Computed values

Formula & Symmetry & Case & Theory & Remark & Calculated lowest direct bandgap [eV] & experiment \\
\hline
MoW3S2Se6 & P3m1 & +2.4% uniaxial strain along [11-20] & optB88-vdW & - & 1.099 & - \\
4H-GeC & P63mc & started as P63mc & HSE06@PBE & - & 4.171 & - \\
Cs6OCl4 & R-3c & +1% biaxial strain in the (0001) plane & DFT-PBE & - & 2.018 & - \\
Bi4S3Te3 & - & atomically thin sheet, +1.6% biaxial strain in its plane & GLLB-SC & - & 1.351 & - \\
SiO2 (silicon(IV) oxide) & P6322 & at 4 GPa & HSE06@PBE & - & 7.492 & SiO2 (P42/mnm) at ambient pressure: optical gap = 8.75 eV (single crystal, 290 K, optical absorption threshold) \\
wurtzite aluminium nitride & P63mc & +2.4% uniaxial strain along [0001] & HSE06@PBE & - & 5.516 & unstrained AlN (wurtzite, P63mc): band gap = 6.2 eV (298 K) \\
Ge7Si3 & R3m & +1% biaxial strain in the (11-20) plane, other dimensions held & DFT-PBE & - & 0.246 & - \\
Bi4Te3SSe2 & Pm & -1% uniaxial strain along [001] & PBE+D3(BJ) & - & 0.587 & - \\
NaSr2O6Br & Fm-3m & - & HSE06@PBE & - & 2.872 & - \\
Al5Ga2As7 & C2 & C2 order with 48% unlike pairs & BLYP & - & 1.475 & - \\
PtAs2 (platinum diarsenide) & Pa-3 & - & rev-vdW-DF2 & doubtful: the gap is so narrow that the bands may be crossed or inverted & 0.775 & - \\
BiSbSe3 & P21/m & - & PBEsol0 & - & 0.911 & - \\
Sn2S3Se & - & atomically thin sheet & DFT-PBEsol & - & 1.111 & - \\
Mo2SSe3 & P3m1 & +1.2% uniaxial strain along [0001] & GFN1-xTB (tight binding) & doubtful: it relaxed to a cell whose proportions differ from the given one's by over 8% & 0.534 & - \\
PbSnCl4 & - & sheet, +2% uniaxial strain along a shortest lattice vector & HSE06@PBE & - & 3.837 & - \\
LaYO3 (lanthanum yttriate) & P3m1 & - & GW (G0W0 from PBE) & - & 6.181 & - \\
In2SeS & P-6m2 & - & GW (G0W0 from PBE) & - & 1.089 & - \\
Al2ScBiO6 & I-42m & - & RPBE & - & 2.638 & - \\
Pb2GeSe3 & P-3m1 & - & PBE0 & - & 0.920 & - \\
Ga4TeSeS2 & P3m1 & - & DFT-r2SCAN & - & 0.692 & - \\
NbN (niobium(III) nitride) & I41md & - & WC & - & 0.631 & - \\
AlGa5As6 & P3m1 & - & HSE06@PBE & - & 0.964 & - \\
cubic tricesium antimonide & - & - & PBE0 & - & 2.315 & Cs3Sb (alloy, Fd-3m): band gap = 1.6 eV (300 K) \\
InCl (indium monochloride) & Pm-3m & - & DFT-r2SCAN & - & 1.463 & - \\